First-principles data

GeO₆SiW (space group P2, no. 3) by DFT (LDA) -> volume 15.5 Å³/atom
cubic SnTe by PET-OMat-S (machine-learned potential) -> volume 32.8 Å³/atom; vs measured: volume 31.45 Å³/atom (diffraction)
ordered Sc₀.₅Al₀.₅N (space group I4̄2d, no. 122) by r2SCAN+rVV10 -> volume 12.3 Å³/atom
C₂HfN₃Ta₄ (space group R3m, no. 160), under 8 GPa by DFT-PBEsol -> volume 10.6 Å³/atom
CoMgO₂ (space group P4/mmm, no. 123) by PET-OMat-S (machine-learned potential) -> volume 10.0 Å³/atom
cubic perovskite BaNbO₃ by MS2 -> volume 14.0 Å³/atom; vs measured: volume 13.18 Å³/atom (diffraction)
GaInO₄Zn (space group R3m, no. 160), biaxially strained by +1.6% in the (0001) plane by vdW-DF-cx -> volume 12.2 Å³/atom
HfNb₂O₉Pb₃ (space group Cmmm, no. 65), biaxially strained by +1% in the (001) plane by DFT-PBEsol -> volume 13.6 Å³/atom
Ge₆Hf₄Ni₇ (space group Im3̄m, no. 229), uniaxially strained by +0.8% along [001] by MACE-MPA-0 (machine-learned potential) -> volume 14.6 Å³/atom
A15 SiV₃ (space group Pm3̄n, no. 223) by DFT-PBE -> volume 13.1 Å³/atom; vs measured: volume 13.30 Å³/atom (diffraction)
V2WNb (space group Fm-3m) by DFT-PBEsol -> volume 14.6 Å³/atom
NbSe₄W (space group P6̄m2, no. 187), uniaxially strained by -4.5% along [11̄00] by GFN1-xTB (tight binding) -> volume 17.8 Å³/atom